DFT results

compound	space group	system	expt.	functional	remark	result
ordered GaTe₀.₅Se₀.₅	R3m	ultrathin sheet, number of layers: 2	GaTe0.5Se0.5 (alloy, monoclinic, C2/m): band gap 1.8 eV (nanostructure, photoluminescence)	PBE+D3(BJ)	-	computed Eg 0.92 eV
ordered ZrSn₀.₅Ge₀.₅SiN₄	Pm	-	-	DFT (PBE)	doubtful	directionally averaged hole effective mass (harmonic mean) 1.748 m_0
3R-MoS₂	-	-	-	HSE06@PBE	-	computed direct band gap 2.280 eV
L10 NiPt	P4/mmm	(110) surface, 3.8 Å film	-	DFT (PBE)	-	nearest-neighbor distance averaged over all atoms 2.549 Å; film thickness t from the outermost nuclear positions 1.878 Å; shortest nearest-neighbor distance 2.549 Å